DFT results

PBEsol run on Ag2AlGaO4 in R-3m finished: E_f = -1.7 eV/atom
SG4 run on epsilon-Ti2N in P4_2/mnm, biaxial ε∥ = +1.2%, (100) plane finished: V/N = 12 Å^3/atom; vs observed: unstrained Ti2N (P42/mnm): volume 12.37 Å³/atom (diffraction)
HSE06 run on Sn2MnTe2F2 in P-4m2 finished: magnetization M = 0.0 μB/atom
LDA run on NbSnS2Se2 in R3m, pressurized to 3 GPa finished: electronic DOS in a window of about ±0.2 eV centered on the Fermi energy = 0.668 states/eV per atom
MACE-MPA-0 (machine-learned potential) run on TiCr2AlC2 in P63/mmc, +1% uniaxial strain along [0001] finished: strain energy Es = 0.787 meV per atom, longitudinal stress in uniaxial tension (+) or compression (−) = 2.375 GPa
PBEsol run on PtAg3 in P6_3/mmc, starting from the Cmcm structure finished: V/N = 18 Å^3/atom
r2SCAN run on Co3AgCu4 in Pmm2, keeping the Pt3AgCu4 lattice finished: magnetization M = 0.7 μB/atom
MACE-MPA-0 (machine-learned potential) run on GaBi in Pm-3m finished: E_f = 0.1 eV/atom
evGW0@r2SCAN run on PbZnS2 in I-42d finished: theoretical Eg^dir = 1.963 eV
SCAN+rVV10 run on KScSiSe2S2 in P21, on the lattice of KYSiSe2S2 (remark: doubtful) finished: CBM effective mass = 2.94 m₀
PET-OMat-S (machine-learned potential) run on PtPd3Ni2Si3 in Amm2, +0.75% biaxial strain in the (001) plane finished: strain energy Es = 0.911 meV per atom, direction-averaged in-plane stress σip (positive for tension) = 1.501 GPa
PBEsol+DMFT run on B2 NiMn in Pm-3m finished: largest lasting magnetic moment of any d shell in the paramagnetic regime = 3.536 Bohr magnetons, largest unscreened (instantaneous) d-shell local moment = 3.686 Bohr magnetons
PBEsol run on Sr2MnNbO6 in Fm-3m, started as Fm-3m (remark: doubtful) finished: R at 589 nm = 15.10 %, real refractive index (589 nm) = 2.232, k at 589 nm = 0.267, real refractive index (193 nm) = 1.544, k at 193 nm = 1.150
MACE-MPA-0 (machine-learned potential) run on Ti3Co2Ni in C2/c, -1.5% uniaxial strain along [001] finished: V/N = 13 Å^3/atom
PBEsol run on Na3BrI2 in Imm2 finished: Hill shear modulus = 1.34 GPa, isotropic Young's modulus in the Voigt–Reuss–Hill (VRH) scheme = 3.87 GPa, Poisson's ratio (Hill) = 0.447, polycrystalline P-wave velocity = 2.256 km s⁻¹, isotropic aggregate VS = 0.699 km s⁻¹
r2SCAN+rVV10 run on Sn3O4 in P2_1/c, biaxial ε∥ = -3%, (100) plane finished: theoretical Eg = 1.9 eV; vs observed: Sn3O4 (P21/c): band gap 2.61 eV (nanostructure, diffuse reflectance)
PBEsol+D3(BJ) run on zincblende MgSe, +3.38% shear deformation between [001] and [110] finished: harmonic mean of the directional hole effective masses = 0.510 m₀, strain energy Es = 1.971 meV per atom, shearing stress = 0.737 GPa
PET-OMAD-S (machine-learned potential) run on NbSnSi6C4Ge4 in Amm2 (remark: without LO-TO splitting) finished: highest optical phonon frequency at Γ = 780 cm^-1
r2SCAN run on Cu5Al4 in I4/mmm, ε_[100] = -3%, uniaxial finished: theoretical Eg = 0.0 eV
PBEsol run on TaZnCd2In3 in C2/m finished: V/N = 21 Å^3/atom
LDA run on HfZrIr2Co2In2 in P-4m2, -1.6% biaxial strain in the (001) plane finished: magnetization M = 0.2 μB/atom
PBEsol+SOC run on GdLi2Au3 in P4/mmm finished: electronic DOS in a window of about ±0.2 eV centered on the Fermi energy = 0.553 states/eV per atom, maximum spin magnetic moment on a single atom = 6.774 Bohr magnetons, largest absolute orbital contribution to an atom's magnetic moment = 0.071 Bohr magnetons
PET-OMat-S (machine-learned potential) run on Sc3AgZn2 in P-3m1 finished: E_f = -0.3 eV/atom
SevenNet-l3i5 (machine-learned potential) run on Mg3Y2CuAu in C2, chemically ordered, C2 finished: isotropic aggregate VS = 1.740 km s⁻¹, θD^el = 203.0 K
PET-OMat-S+D3(BJ) (machine-learned potential) run on NiNa2Mn2O6 in R3 finished: minimum optical phonon frequency ω_min at the Γ point (imaginary modes negative) = 125.0 cm^-1
PBEsol run on Sr2In2Se5 in Ima2 finished: V/N = 29 Å^3/atom
PBE0 run on Cs2KRbSe6 in Cm finished: theoretical Eg^dir = 2.515 eV
HSE06 run on NbRu5CoAl5 in I-4m2, pressurized to 3 GPa finished: V/N = 13 Å^3/atom
SG4 run on TaRu in P4/mmm, ε_[001] = +1.5%, uniaxial finished: V/N = 16 Å^3/atom; vs observed: unstrained TaRu (P4/mmm): volume 15.96 Å³/atom (diffraction)
PBEsol run on Mn6Bi2P in P-62m, FM finished: lattice parameter a = 6.816 angstrom, lattice parameter c = 3.374 angstrom, volumetric mass density = 9.524 g/cm³, mean nearest-neighbour distance = 2.411 angstrom
r2SCAN+rVV10 run on HgRhF6 in R-3 finished: E_f = -1.7 eV/atom
PBEsol run on NaHgPS4 in I-4 finished: CBM effective mass = 0.43 m₀